Measurements on AgGaSe2 (I-42d) find a band gap of 1.83 eV. HSE predicts that silver gallium selenide (space group P4_2/m) has a computed minimum direct band gap of 3.663 eV, a Voigt–Reuss–Hill shear modulus of 3.82 GPa, a polycrystalline Young's modulus (Hill) of 9.38 GPa, a second-order elastic constant C11 of 12.29 GPa, a second-order elastic constant C12 of -3.41 GPa and a second-order elastic constant C13 of 1.85 GPa. evGW@r²SCAN gives gold(III) chloride (space group P2_1/c) (+1.5% shear strain between [001] and [010]) a computed minimum direct band gap of 4.034 eV and a median of the energy distribution of optical transitions of 9.128 eV. GW (G0W0@r²SCAN) gives PNO2F6 (space group C2/m) a computed minimum direct band gap of 9.736 eV. GW (G0W0@r²SCAN) gives Sr2ZrPbO6 (space group R3) a computed minimum direct band gap of 3.897 eV. mTASK predicts that Pb2Se3 (space group C2/c) (on the lattice of Pb2Te3) has a computed minimum direct band gap of 1.639 eV. DSH predicts that C7H6Bi2 (space group P21) has a computed minimum direct band gap of 2.467 eV. In experiments on unstrained ZnS (F-43m), the band gap is 3.7 eV (295 K, optical transmission). HSE predicts that ZnS (space group P3m1) (+1% biaxial strain in the (10-10) plane) has a computed minimum direct band gap of 3.293 eV. AM05 gives SrSO (space group Imm2) a computed minimum direct band gap of 1.679 eV. QSGW predicts that HfSSe (space group P6_3mc) has a computed minimum direct band gap of 2.840 eV. As measured, YZnAsO (P4/nmm) has a band gap of 1.9 eV (optical). DSH gives YZnAsO (space group P4/nmm) a computed minimum direct band gap of 1.882 eV. HSE06+D3(BJ) predicts that CH4As2Te (space group P2_1/c) has a computed minimum direct band gap of 1.869 eV and a mh* (harmonic average over directions) of 3.121 mₑ. HSE gives ordered Mg0.5Zn0.5GaAlO4 (space group Imm2) (-1.5% biaxial strain in the (001) plane, other dimensions held) a computed minimum direct band gap of 5.723 eV, a median of the energy distribution of optical transitions of 13.96 eV, a strain energy per atom of 6.469 meV/atom and an average in-plane normal stress (+ tensile, − compressive) of -6.779 GPa. HSE06+D3 predicts that TlGaSSe (space group P3m1) (+0.75% uniaxial strain along [1-100]) has a computed minimum direct band gap of 0.891 eV, a strain energy per atom of 0.286 meV/atom and a uniaxial normal stress (compression negative) of 0.503 GPa. Experiment gives SnS2 (CdI2 type, P-3m1) at ambient pressure a smallest direct gap of 2.88 eV (single crystal, forbidden direct transitions, optical absorption). DD-RSH-CAM predicts that 4H-tin disulfide (at 6 GPa) has a computed minimum direct band gap of 2.280 eV and a median of the energy distribution of optical transitions of 6.406 eV. Measurements on unstrained TiS3 (P21/m) find a band gap of 1.3 eV. r²SCAN50 gives titanium trisulfide (space group P2_1/m) (+3% shear strain between [010] and [001]) a computed minimum direct band gap of 3.553 eV. r²SCAN+rVV10 predicts that KMgBiI6 (space group P312) (+0.5% biaxial strain in the (0001) plane) has a computed minimum direct band gap of 3.109 eV. DFT-LDA predicts that C2H3N (space group P21/c) (at 3 GPa) has a computed minimum direct band gap of 5.630 eV. BLYP predicts that BaCaCdAs2 (space group Cmc21) has a computed minimum direct band gap of 0.801 eV. DFT-LDA gives HgTa2O6 (space group P4_2/mnm) a computed minimum direct band gap of 2.199 eV. HSE gives lutetium fluoride (space group P6_3/mmc) a computed minimum direct band gap of 10.26 eV. GGA-PBEsol predicts that Na2LaScTe4 (space group P2/m) has a computed minimum direct band gap of 0.916 eV. Experiment gives BaSnO3 (cubic perovskite, Pm-3m) at ambient pressure a smallest direct gap of 3.5 eV (approximate). DFT-LDA gives barium stannate (space group Pm-3m) (at 12 GPa) a computed minimum direct band gap of 2.464 eV. HSE12s predicts that Ca3SeO6 (space group R-3) has a computed minimum direct band gap of 6.001 eV and a mh* (harmonic average over directions) of 2.256 mₑ. sX-LDA predicts that C5H7Cl2N5 (space group Pnma) has a computed minimum direct band gap of 3.643 eV. HSE predicts that ZnSiPAs (space group Cc) has a computed minimum direct band gap of 1.857 eV and a mh* (harmonic average over directions) of 0.249 mₑ. PBE0 gives C7H6N4O (space group P-1) a computed minimum direct band gap of 3.707 eV. HSE gives Ca2N2S (space group C2/c) (remark: doubtful) a computed minimum direct band gap of 0.721 eV. DFT-LDA gives ordered Zn0.5Cd0.5Se2 (space group P2_1/c) (+6.75% shear strain between [001] and [010]) a computed minimum direct band gap of 0.711 eV. B3LYP gives ordered Sc2S1.5Te1.5 (space group Cm) a computed minimum direct band gap of 1.445 eV. HSE06+D3 predicts that In3Ga5Se5S3 (space group P3m1) (at 0.5 GPa) has a computed minimum direct band gap of 1.701 eV. HSE gives NaLuTe2 (space group R-3m) a computed minimum direct band gap of 3.251 eV and a mh* (harmonic average over directions) of 0.309 mₑ. SCAN0 predicts that silicon diselenide (space group Ibam) (-0.75% uniaxial strain along [100]) has a computed minimum direct band gap of 4.039 eV.